First-principles data

ScCu2GaO4 [P-3m1], -3% biaxial strain in the (0001) plane by r²SCAN → electron band mass 0.50 m_0
Ti2N2O [Cmc21] by r²SCAN → electron band mass 0.91 m_0
α-Ga2O3 [R-3c], +3% biaxial strain in the (0001) plane, other dimensions held by LDA → electron band mass 0.19 m_0; vs experiment: Ga2O3 (alpha (corundum, rhombohedral), R-3c): electron mass = 0.316 m_e (film, along c, infrared ellipsometry)
Si [C2/m], +3.6% uniaxial strain along [100] by GGA-PBE → electron band mass 0.27 m_0; vs experiment: unstrained Si (phase not stated): electron mass = 0.19 m_e (smallest effective mass)
TiSi4C5 [I-4m2] by vdW-DF-C09 → electron band mass 1.43 m_0
CuCNSe [R3m] by GGA-PBEsol → electron band mass 0.48 m_0
NaLaHfPbO6 [F-43m] by GGA-PBE → electron band mass 0.40 m_0
Tl2YAuCl6 [Fm-3m] by GGA-PBEsol → electron band mass 0.48 m_0
cubic LaAlO3 [Pm-3m], +2% uniaxial strain along [110], other dimensions held by GGA-PBE → electron band mass 0.60 m_0
Ga6Al2P7As [P3m1], +2.25% biaxial strain in the (0001) plane, other dimensions held by WC → electron band mass 0.17 m_0
Ag3ClBr2 [P-3m1] by GFN1-xTB (tight binding) → electron band mass 0.66 m_0
delafossite CuTaN2, +0.8% biaxial strain in the (10-10) plane by GGA-PBE (remark: doubtful) → electron band mass 0.39 m_0